Calculated properties

Compound, Space group, System, experimental value, Theory, Remark, Theoretical band gap Eg [eV]
SnBiSe3, R-3, +0.8% biaxial strain in the (0001) plane, -, optB88-vdW, doubtful: the gap is so narrow that the bands may be crossed or inverted, 0.1
HgGaCl4, P-1, "+2.4% uniaxial strain along [100], other dimensions held", -, HSE06+D3, -, 4.0
distrontium ruthenate, "I4/mmm, no. 139", under 15 GPa, -, DFT-LDA, -, 0.0
BeCu2ZrS4, P1, -, -, HSE06 hybrid DFT, -, 1.8
Mg2InVO6, "R3, no. 146", -, -, TM, -, 1.8
Zr3Rh2Ga4, "P-6, no. 174", under 8 GPa, -, vdW-DF3-opt1, -, 0.0
ilmenite-type ZnGeO3, R-3, -, -, HSE06 hybrid DFT, -, 4.4
TeAsBr, "C2/m, no. 12", -, -, HSE06+D3, -, 0.8
Al7P6Sb, "Cm, no. 8", -, -, HSE06 hybrid DFT, -, 1.2
acetonitrile, "P21/c, no. 14", under 1.5 GPa, -, DFT-LDA, -, 5.6
Al6Se5S, "P3m1, no. 156", "(0001) biaxial strain, ε∥ = +3%, ε⊥ = 0", -, DD-PBE0, -, 2.1
Ge6Si3C, "R3m, no. 160", (0001)-plane biaxial strain: +2.4%, -, GFN1-xTB (tight binding), -, 0.0
La2MnO4, "Fmmm, no. 69", -, -, HSE06 hybrid DFT, -, 0.0
ordered In0.8Al0.2P0.6Sb0.4, "Imm2, no. 44", under 2 GPa, -, HSE06 hybrid DFT, -, 0.9
Cd2WNbN4, "P-6m2, no. 187", under 7.5 GPa, -, GGA-PBEsol, -, 0.0
CsInI3, "R-3, no. 148", (0001)-plane biaxial strain: -1.5%, -, HSE06 hybrid DFT, -, 0.0
ordered Mg0.5Zn0.5O, "R3m, no. 160", -, "Mg0.5Zn0.5O (alloy, P63mc): band gap 4.5 eV (film)", DD-RSH-CAM, -, 5.2
Al5NAs2Sb2, R3m, -, -, DFT-LDA, -, 0.0
BaZnAsF, "P4/nmm, no. 129", -, -, PBEsol+D3(BJ), -, 0.2
Al2TaC2, "Immm, no. 71", under 4.5 GPa, -, WC, -, 0.0
beta-MoSi2, P6222, "+1.6% biaxial strain in the (10-10) plane, other dimensions held", -, M06-SX, -, 0.8
lanthanum stannate, "Fd-3m, no. 227", -, band gap 4.5 eV (pyrochlore), HSEsol, -, 4.4
alpha-carbon monoxide, -, under 2 GPa, -, r2SCAN+D3(BJ), -, 5.9
ordered PtSe1.2Te0.8, "P-3m1, no. 164", -, -, HSE06+D3(BJ), -, 0.0
SnGe4Si7, "P3m1, no. 156", "(0001) biaxial strain, ε∥ = +3%, ε⊥ = 0", -, DFT-LDA, -, 0.0
Zn5Ir6Al, "Immm, no. 71", "ε_[100] = -1%, uniaxial", -, HSE06 hybrid DFT, -, 0.0
La2ScAlO6, "C2/m, no. 12", -, -, evGW@r2SCAN, -, 6.5
PdNb2Se6, C2/m, -0.5% biaxial strain in the (100) plane, -, HSE06+D3(BJ), -, 0.0
Sr2Ga2Bi, Cmmm, +3% biaxial strain in the (001) plane, -, r2SCAN meta-GGA, -, 0.0
ordered AuI2Br0.5Cl0.5, "Pm, no. 6", -, -, BEEF-vdW, -, 0.9
FeCo2Pb, "Fm-3m, no. 225", lattice fixed to that of FeCo2Ga, -, HISS, -, 0.0
ordered Ge0.875Si0.125, "Cm, no. 8", "uniaxial strain ∥ [100]: +2.25%, transverse dimensions constant", -, DFT-LDA, -, 0.0